Task: estimate the r²SCAN+rVV10 result for monoclinic CsNbMoTcS3 (P21/m).
Answer: volume per atom 23.6 Å³ per atom

Task: estimate the DFT (PBE) result for SrZnGe (P63/mmc).
Answer: volume per atom 25.0 Å³ per atom

Q: What does DFT (r2SCAN) give for trigonal Cs2H17 (P3)?
A: The net magnetization is 0.00 Bohr magnetons per atom.

Task: estimate the hybrid DFT (HSE06) result for triclinic CsCa3I6 (P-1).
Answer: calculated minimum direct band gap 1.91 eV and calculated band gap in the presence of spin-orbit coupling 1.86 eV

Task: estimate the the learned potential PET-MAD, at its own relaxed structure and not DFT's result for rhombohedral Cs3P2 (R-3m).
Answer: volume V from ML-potential-only geometry optimization 52.62 Å³ per atom, formation energy ΔE_f predicted by a machine-learned interatomic potential (MLIP) for its own relaxed structure -0.372 eV/atom and MLIP hull distance at the MLIP-optimized geometry 114 meV per atom

Task: estimate the r²SCAN+U result for pyrochlore NiF3.
Answer: maximum local magnetic moment 1.11 μ_B, absolute DOS spin polarization at E_F 100 % and energetic preference for ferromagnetism over the lowest-lying alternative ordering 5 meV per magnetic atom

Q: What does hybrid DFT (HSE06) give for MgZn3Te4 (P-43m)?
A: The calculated minimum direct band gap is 2.37 eV.
Experimentally, MgZn3Te4 (alloy, F-43m) has a band gap of 2.4 eV (UV-vis-NIR transmittance).

Q: What does DFT (r2SCAN) give for orthorhombic Ba2CrO4 (Pnma)?
A: The magnetization is 0.00 T and the energetic preference for ferromagnetism over the lowest-lying alternative ordering is -1 meV per magnetic atom.